* HfNiTi [Pnma, no. 62]: LDA formation energy from the elements -0.35 eV per atom
* Ru3V5 [P4/mmm, no. 123]: PBEsol bulk modulus B0 261 GPa
* NbPdSi [Pnma, no. 62], (010) biaxial strain, ε = +2.4%: HSE06 average DOS within approximately ±0.4 eV of the Fermi level 0.420 states/eV per atom, E(ε) − E(0) 10.60 meV/atom, average in-plane normal stress (+ tensile, − compressive) 4.523 GPa
* HgO5Zn4 [I4/m, no. 87]: SevenNet-0 (machine-learned potential) bulk modulus B0 126 GPa
* CrPdPtRh [P4mm, no. 99], (100) biaxial strain, ε = +1.5%: HSE06 average DOS within approximately ±0.4 eV of the Fermi level 0.542 states/eV per atom, largest on-site spin moment 3.257 μ_B
* CdI2-type Se2Sn, (10-10) biaxial strain, ε = +1.5%: HSE06+D3 atomic volume 27.6 Å^3/atom [observed: unstrained Se2Sn (P-3m1): volume = 25.74 Å³/atom (diffraction)]
* HfSi3Ti2 [P-1, no. 2]: r2SCAN computed bandgap 0.00 eV
* Fe13Ni [Amm2, no. 38], (100) biaxial strain, ε = +1.5%: PBEsol (remark: doubtful) first-shell Fe bond distance (max.) 2.549 Å, εzz (z normal to the (100) plane) -0.596 %
* HoCo3B2 [P6/mmm]: r2SCAN formation energy from the elements -0.39 eV per atom
* C3H3IN2O3 [P21/m, no. 11], external pressure of 3 GPa: HSE06+D3(BJ) minimum optical phonon frequency ω_min at the Γ point (imaginary modes negative) 48.96 cm^-1
* AlAu8Zn2 [C2/m, no. 12], (100) biaxial strain, ε = -2%: PBEsol average DOS within approximately ±0.4 eV of the Fermi level 0.273 states/eV per atom, E(ε) − E(0) 4.140 meV/atom, average in-plane normal stress (+ tensile, − compressive) -2.132 GPa
* L12 Co3V, +3% biaxial (111) strain at constant perpendicular cell length: r2SCAN nearest-neighbor distance averaged over all atoms 2.483 Å, shortest Co–X distance (X in the first shell) 2.483 Å, first-shell Co bond distance (max.) 2.532 Å
* C2NiSc [P4/nmm, no. 129]: WC atomic volume 10.1 Å^3/atom
* B4HgO7 [Cmcm, no. 63]: SevenNet-0 (machine-learned potential) atomic volume 8.6 Å^3/atom
* LiMnN [Pmn21], on the lattice of LiFeN: HSE06 computed bandgap 0.00 eV
* FeS [P-6m2]: PBEsol+SOC (remark: not the ground state) magnetic moment per atom 1.12 μB/atom